Calculated properties

Task: estimate the DFT (PBE) result for Pb substituting for Ga in Ga2Al2GeO8 (C2/m) (1 in 4).
Answer: calculated maximum gap around the Fermi energy 1.325 eV and calculated HOMO-LUMO gap 0.000 eV

Task: estimate the rev-vdW-DF2 result for a neutral V_Te center (next to 3 Sb) in ScGe₂SbTe₅ (P3m1) (simulation box of 36 atoms).
Answer: calculated maximum gap around the Fermi energy 0.253 eV and calculated HOMO-LUMO gap 0.000 eV

Task: estimate the hybrid DFT (HSE06) result for a neutral V_Se center (next to 3 Cr) in WCrSe₄ (P6̄m2) (simulation box of 24 atoms) (remark: doubtful).
Answer: calculated maximum gap around the Fermi energy 0.307 eV, calculated HOMO-LUMO gap 0.142 eV, net μ_spin per cell 6 Bohr magnetons and highest spin magnetic moment among all atomic sites 3.036 Bohr magnetons

Q: What does RPBE give for magnesium tin nitride (MgSnN₂) (R3m) (remark: doubtful: the k-points may have missed a band edge, or a crossing of bands)?
A: The calculated maximum gap around the Fermi energy is 0.316 eV.
In experiments on MgSnN2 (alloy, Fm-3m), the band gap is 2.3 eV.

Q: What does DFT (r2SCAN) give for a W_Ta center (site 2 of 2) in NaLiTa₂O₆ (R3) (1 of 8 replaced)?
A: The calculated maximum gap around the Fermi energy is 2.890 eV and the calculated HOMO-LUMO gap is 0.000 eV.

Task: estimate the DFT (PBEsol) result for a C_N center (next to 3 In and 3 Sc) in Sc₂InN₃ (P3̄m1) (1 of 12 replaced).
Answer: calculated maximum gap around the Fermi energy 0.746 eV and calculated HOMO-LUMO gap 0.000 eV

Task: estimate the hybrid DFT (HSE06) result for Al2AsSb (P3m1).
Answer: calculated maximum gap around the Fermi energy 1.014 eV and calculated HOMO-LUMO gap 1.014 eV

Q: What does hybrid DFT (HSE06) give for SiPCl (P1)?
A: The calculated maximum gap around the Fermi energy is 1.170 eV and the calculated HOMO-LUMO gap is 1.170 eV.